Cd$_{3}$S$_{3}$Se$_{2}$Zn$_{2}$ (Cm, No. 8) was studied in PBEsol, where its unit-cell edge length a equals 13.49 Å, its b equals 4.047 Å, its c lattice constant equals 9.943 Å, its density equals 5.069 g/cm^3, its mean NN distance equals 2.408 Å and its angle β between the conventional lattice vectors a and c equals 119.3 °.
When CuGaSe2 (I-42d) is measured, the volume is 21.76 Å³/atom (293 K, diffraction). Within SevenNet-l3i5 (machine-learned potential), CuGaSe$_{2}$ (CGSe) (P3m1, No. 156) is found to have a V/N of 23 A^3/atom.
PbSi4Ge5 (I-4m2) (+1% biaxial strain in the (001) plane) was studied in r²SCAN, where its unit-cell edge length a equals 4.051 Å, its c lattice constant equals 28.48 Å, its density equals 4.852 g/cm^3, its mean NN distance equals 2.453 Å, its shortest Si–neighbor distance in the first coordination shell equals 2.422 Å and its maximum first-shell Si–neighbour separation r$_{max}$ equals 2.440 Å.
Within PBE0, ordered Mg$_{2}$Sn$_{0.5}$Ge$_{0.5}$ (P4/mmm, No. 123) is found to have a theoretical band gap of 1.0 eV.
PdPt$_{2}$ (P$\bar{3}$m1, No. 164) was studied in PET-OMat-S (machine-learned potential), where its formation energy per atom equals 0.0 eV per atom.
Within PBE, AgCu$_{2}$Ni (P4/mmm, No. 123) is found to have a density of 9.292 g/cm^3, a mean NN distance of 2.634 Å, a unit-cell edge length a of 3.783 Å, a c lattice constant of 3.667 Å and an average distance from the Ag site to its 12 nearest neighbors of 2.648 Å.
Within GW (G₀W₀@PBEsol), C$_{6}$Si$_{5}$Sn (P3m1, No. 156) is found to have a theoretical band gap of 1.6 eV.
Measurements on unstrained CaTiO3 (orthorhombic perovskite, Pnma) find a smallest direct gap of 3.5 eV (Gamma-Gamma, approximate). orthorhombic calcium titanium trioxide (under biaxial strain of +1% in the (001) plane) was studied in r²SCAN, where its theoretical direct band gap equals 2.789 eV.
GeHfO$_{4}$ (P321, No. 150) was studied in rev-vdW-DF2 (remark: doubtful: it includes the strain energy of another functional's geometry), where its formation energy per atom equals -2.4 eV per atom.
Measurements on unstrained Si2N2O (orthorhombic, Cmc21) find a static permittivity of 6.1 (ceramic, sintered with Li2O additive). Si2N2O (Cmc21) (+0.5% uniaxial strain along [001]) was studied in PBE, where its static dielectric constant κ equals 6.
InAl5P3As3 (Cm) was studied in GFN1-xTB (tight binding), where its Debye temperature from elastic wave velocities equals 324.3 K.
Within MACE-MPA-0+D3(BJ) (machine-learned potential), GaAlNP (P3m1) (-3% uniaxial strain along [11-20]) (remark: without LO-TO splitting) is found to have a highest phonon wavenumber at q = 0 (without LO–TO splitting) of 606 cm^-1.
Within PBE, CrB-type yttrium monosilicide (Cmcm, No. 63) is found to have an average DOS within approximately ±0.2 eV of the Fermi level of 0.537 states/eV per atom and an average v$_{F}$ of 4.284 10⁵ m/s.
Within PBE, AlO$_{4}$TlZn (R3m, No. 160) is found to have a Voigt–Reuss–Hill shear modulus of 50.17 GPa, an E$_{Hill}$ of 135.3 GPa, an elastic tensor component C$_{11}$ of 207.5 GPa, an elastic tensor component C$_{12}$ of 111.9 GPa and an elastic tensor component C$_{13}$ of 114.2 GPa.
Within r²SCAN, AuCr$_{4}$InS$_{8}$ (F$\bar{4}$3m, No. 216) (ISPIN = 1) (remark: doubtful: it includes the strain energy of another functional's geometry) is found to have a total energy with respect to the ferromagnetically initialized calculation of 1409 meV per Cr atom.
Within PBE, M'-yttrium orthotantalate (P2/c, No. 13) (uniaxial strain ∥ [010]: +1%) is found to have a hole eff. mass (directional harmonic avg.) of 2.250 mₑ, a ΔE vs. the undeformed cell of 0.271 meV/atom and a uniaxial stress (+ tensile, − compressive) of 0.941 GPa.